orthorhombic chlorogermane (GeH₃Cl) [Cmc2₁, no. 36] by rVV10 -> volume per atom 15.5 Å^3/atom
hexagonal NpPd₃ [P6₃/mmc, no. 194] by MACE-MPA-0 (machine-learned potential) -> volume per atom 17.9 Å^3/atom [measured: NpPd3 (Pm-3m): volume 17.17 Å³/atom (diffraction)]
rhombohedral Mn₂Fe₂Co₃ [R3m, no. 160] by MEAM (force field) -> volume per atom 11.7 Å^3/atom
monoclinic CdGe₂O₂Cl₂ [C2/m, no. 12] by r2SCAN+rVV10 -> volume per atom 19.0 Å^3/atom